Computed values

Crystal; Symmetry; System; Method; Remark; Result; experimental value
SnCo3K2F12; R-3m; -; PBE+U; -; largest local spin magnetic moment μ_spin 2.790 Bohr magnetons; -
CoCuAsO4; Cmcm; -; PBE+U; -; largest local spin magnetic moment μ_spin 2.730 Bohr magnetons; -
Tl2Pd9Gd; R-3m; -; PBE+U; -; largest local spin magnetic moment μ_spin 6.890 Bohr magnetons; -
MnSb2F12; -; 2D form, uniaxial strain ε_yy = +0.75%, y in-plane and ⊥ shortest lattice vector; HSE03; -; largest local spin magnetic moment μ_spin 4.289 Bohr magnetons; -
TiMgCl3; Cmcm; -; DFT (PBE); -; largest local spin magnetic moment μ_spin 2.097 Bohr magnetons; -
FeCaSi2O6 hedenbergite; -; -; DFT (r2SCAN); -; largest local spin magnetic moment μ_spin 3.670 Bohr magnetons; -
V2Ti2BaO9; Pmmn; -; DFT (r2SCAN); -; largest local spin magnetic moment μ_spin 1.060 Bohr magnetons; -
Fe6TeSe5; R3; external pressure of 4 GPa; RPBE; -; largest local spin magnetic moment μ_spin 2.669 Bohr magnetons; -
BaSrVSnO6; P3m1; -; DFT (PBEsol); -; largest local spin magnetic moment μ_spin 0.771 Bohr magnetons; -
Mn2Li7KO6; C2/m; -; DFT (r2SCAN); -; largest local spin magnetic moment μ_spin 4.300 Bohr magnetons; -
FeAlBi2O6; R3; uniaxially strained by +3% along [0001]; HSEsol; not the ground state; largest local spin magnetic moment μ_spin 4.182 Bohr magnetons; -
perovskite NiKF3; -; -; PBEsol+U; -; largest local spin magnetic moment μ_spin 1.802 Bohr magnetons; ordered moment = 2.2 μB (cubic, for Ni, 4.2 K)
MnRbH3; Pm-3m; -; PBE0; -; largest local spin magnetic moment μ_spin 4.401 Bohr magnetons; -
β-TeVO4; P21/c; -; PBE+U; -; largest local spin magnetic moment μ_spin 1.060 Bohr magnetons; -
LiFe6Ge4; R-3m; -1.5% biaxial strain in the (0001) plane; DFT (PBEsol); -; "largest local spin magnetic moment μ_spin 1.591 Bohr magnetons; mean biaxial stress (tension positive) -6.302 GPa"; -
Co4Sr2AsSb3; Amm2; -; DFT (PBE); -; largest local spin magnetic moment μ_spin 0.800 Bohr magnetons; -
NiNaKF5; C2/m; -; DFT (r2SCAN); -; largest local spin magnetic moment μ_spin 2.160 Bohr magnetons; -
ilmenite-type MnGeO3; R-3; uniaxial ε_[0001] = -3.6%, ε_⊥ = 0; DFT-LDA; -; largest local spin magnetic moment μ_spin 4.316 Bohr magnetons; unstrained MnGeO3 (R-3): ordered moment = 4.6 μB (for Mn, 4.2 K, time-of-flight neutron powder diffraction)
PbNiRbF7; Cmcm; -; DFT (r2SCAN); -; largest local spin magnetic moment μ_spin 1.760 Bohr magnetons; -
Mo3ReS8; P-6m2; -; PBE+D3(BJ); doubtful; largest local spin magnetic moment μ_spin 0.178 Bohr magnetons; -
Mn2Na7Sb5; P21/m; -; DFT (PBE); -; largest local spin magnetic moment μ_spin 3.510 Bohr magnetons; -
FeIr; R-3m; +3% biaxial strain in the (0001) plane; DFT (r2SCAN); -; largest local spin magnetic moment μ_spin 3.064 Bohr magnetons; -
FeInSr3O6; R-3c; -; PBE+U; -; largest local spin magnetic moment μ_spin 4.250 Bohr magnetons; -
MnTi2PbO6; R3; -; DFT (r2SCAN); -; largest local spin magnetic moment μ_spin 4.498 Bohr magnetons; -